First-principles data

tungsten sulfide selenide (C2/m), point defect Br_S (site 1 of 2), on 1 of 8 sublattice sites by PBE+D3(BJ) -> energy of substitution 1.99 eV
L10 PtPd (P4/mmm) by EAM (force field) -> Hill-averaged shear modulus GH 63.99 GPa, Young's modulus E in the Hill approximation 177.8 GPa, alloy formation energy referenced to the Fm-3m phases of palladium and platinum 12.12 meV per atom, VRH Poisson's ratio 0.390, longitudinal wave speed cL in a polycrystal 4.566 km/s, transverse wave speed cT in a polycrystalline solid 1.941 km/s
alpha-quartz silicon(IV) oxide (P3_121) by DFT (PBEsol) -> lattice parameter a 4.947 Å, unit-cell edge length c 5.440 Å [experiment: a = 4.9, c = 5.4 Å (quartz, single crystal)]
cubic tantalum(IV) carbide(110) surface, 7.9 Å thick film by RPBE (remark: doubtful: it includes the strain energy of another functional's geometry) -> specific surface energy 3.04 J/m^2 [experiment: TaC (phase not stated): mean surface energy = 1.29 J/m² (1373 K)]
zirconium titanate (Pc) by DFT (PBE) -> calculated band gap 2.88 eV [experiment: ZrTiO4 (alloy, Pbcn): band gap = 3.65 eV (diffuse reflectance at room temperature)]
Ir2TaZrSi2(100) surface (Pmn2_1), 3.9 Å thick film by DFT (PBEsol) -> specific surface energy 2.59 J/m^2
ZrSSe, point defect V_Se⁰ (site 2 of 3) in a sheet, 24-atom supercell by DFT (LDA) -> largest local magnetic moment (spin contribution) 0.000 μ_B
SnGeO2 (P4/nmm), point defect V_O⁰ (next to 4 Ge), 32-atom supercell, elemental reference states by MACE-MPA-0 (machine-learned potential) (remark: doubtful: it includes the strain energy of another functional's geometry) -> formation enthalpy 3.26 eV